DFT results

ordered Hg$_{0.5}$Zn$_{0.5}$Te(11-20) slab [No. 160], 4.4 Å film; GGA-PBEsol; E$_{vac}$ − E$_{CBM}$: 3.5 eV
GeSe2, sheet; LDA; E$_{vac}$ − E$_{CBM}$: 4.1 eV
PbSb$_{2}$Te$_{4}$ [No. 166], two-dimensional structure, 1 layer; rev-vdW-DF2; E$_{vac}$ − E$_{CBM}$: 4.5 eV
Cu$_{3}$InO$_{2}$(0001) slab [No. 166], 13.0 Å film; LDA; E$_{vac}$ − E$_{CBM}$: 4.3 eV
MoSeTe [No. 186], two-dimensional structure, 3 layers; r²SCAN+rVV10 (remark: doubtful); E$_{vac}$ − E$_{CBM}$: 5.7 eV
ScAlN2 [P3m1], (11-20) surface, 5.0 Å film; GGA-PBEsol; E$_{vac}$ − E$_{CBM}$: 2.6 eV
trigonal Te(0001) slab, 11.9 Å film; GGA-PBEsol; E$_{vac}$ − E$_{CBM}$: 5.4 eV; vs experimental value: Te (hexagonal, P3121): electron affinity = 4.44 eV
alpha-GeS, two-dimensional structure, 3 layers; PBE0@PBE; E$_{vac}$ − E$_{CBM}$: 3.0 eV; vs experimental value: GeS (Pnma): electron affinity = 4.11 eV (photoemission ionisation energy minus band gap)
CrCS(100) slab [No. 31], 4.3 Å film; GGA-PBEsol (remark: doubtful); E$_{vac}$ − E$_{CBM}$: 5.0 eV
ordered Mg$_{0.5}$Zn$_{0.5}$Br$_{2}$ [No. 10], two-dimensional structure, 2 layers; PBE+D3; E$_{vac}$ − E$_{CBM}$: 3.7 eV
AlTaN2O [Cc], (010) surface, 12.2 Å film; vdW-DF-cx; E$_{vac}$ − E$_{CBM}$: 3.6 eV
rock-salt SnTe [Fm-3m], (001) surface, 15.7 Å film; GGA-PBE; E$_{vac}$ − E$_{CBM}$: 3.8 eV; vs experimental value: SnTe (cubic, Fm-3m): electron affinity = 4.5 eV (298 K)